Within HSE, Y3RhAgPdGa3 in P-6 (-1.5% [11-20] uniaxial strain) is found to have an atomic volume of 20 Å^3/atom.
KAg2AsO4 in I222 was studied in HSE, where its atomic volume equals 16 Å^3/atom. Experimentally, KAg2AsO4 (I-42m) has a volume of 15.42 Å³/atom (293 K, diffraction).
Within ωB97X, BaPrAlO4 (barium praseodymium aluminum oxide) in I4mm is found to have an atomic volume of 14 Å^3/atom.
MgV2P2O10 in C2/m was studied in GGA-PBEsol, where its atomic volume equals 12 Å^3/atom.